Formula; Symmetry; Case; lab value; Method; Remark; Result
ZnMn2As2; P-3m1, no. 164; -; volume 19.13 Å³/atom (diffraction); B3LYP; -; V/N 21.2 A^3/atom
Na3Sn2ClF6; R-3c; on the r2SCAN structure; -; PBE0; -; theoretical minimum direct band gap 5.17 eV
MnBaF4; Cmc2_1, no. 36; -; -; rev-vdW-DF2; -; "isotropic shear modulus 21.2 GPa; orientation-averaged Young's modulus 56.4 GPa; isotropic Poisson ratio ν 0.328; elastic stiffness constant C11 133 GPa; elastic stiffness constant C12 40.9 GPa; elastic stiffness constant C13 57.9 GPa"
Ti3Na2O7; P2_1/m, no. 11; using the r²SCAN-relaxed structure; optical gap 3.7 eV (pristine, undoped, UV-vis diffuse reflectance); r2SCANh; -; theoretical band gap E_g 4.48 eV
cubic BaF2; Fm-3m; -; shear modulus 25.1 GPa (frankdicksonite, 298 K), Young's modulus 65 GPa, Poisson's ratio 0.31 (cubic, polycrystal, 293 K), C11 89.15 GPa (single crystal, 300 K), C12 41 GPa (293 K); r2SCAN+D3; -; "isotropic shear modulus 25.8 GPa; orientation-averaged Young's modulus 68.0 GPa; isotropic Poisson ratio ν 0.319; elastic stiffness constant C11 95.5 GPa; elastic stiffness constant C12 46.2 GPa; elastic stiffness constant C13 46.2 GPa"
wurtzite CdS; P63mc; -; zone-centre LO phonon 305 cm⁻¹; BLYP; -; highest zone-centre mode frequency (LO/TO splitting included) 266 cm⁻¹
V4Ag11KO16; Pbca, no. 61; -; -; r2SCAN+rVV10; -; "lattice parameter along the a axis 10.407 Å; unit-cell edge length b 16.285 Å; unit cell dimension c 10.481 Å"
CdI2-type MgI2; P-3m1, no. 164; -; -; HSE06 hybrid DFT; -; theoretical minimum direct band gap 4.78 eV
KAg2PS4; I-42m; -; a = 6.598, c = 8.155 Å (single crystal, 293 K, single-crystal X-ray diffraction); r2SCANh; -; "lattice parameter along the a axis 6.633 Å; unit cell dimension c 8.248 Å"
ZnMn2O4; I41/amd; -; band gap 1.7 eV (spinel, p-type); HSE06+D3; -; theoretical band gap E_g 3.05 eV
Fe5Tb3O12; Ia-3d, no. 230; -; volume 12.02 Å³/atom (diffraction); r2SCAN meta-GGA; -; V/N 11.8 A^3/atom
tetragonal BiOBr; P4/nmm, no. 129; -; volume 20.64 Å³/atom (diffraction); DFT (PBE); it relaxed far from the starting structure; V/N 24.6 A^3/atom
NiAs-type NiS; -; -; -; DFT (PBE); -; "elastic stiffness constant C33 212 GPa; elastic stiffness constant C44 6.5 GPa; elastic stiffness constant C66 18.5 GPa"
FeNbSb half-Heusler; -; -; -; MS2; -; net spin moment 0.00 μB/atom
GaAs; -; -; static permittivity 12.8 (300 K); r2SCAN0; -; static k value 11.8
Ti3Nd2BaO10; P2_1/m, no. 11; -; volume 12.99 Å³/atom (diffraction); B3LYP; it relaxed far from the starting structure; V/N 13.5 A^3/atom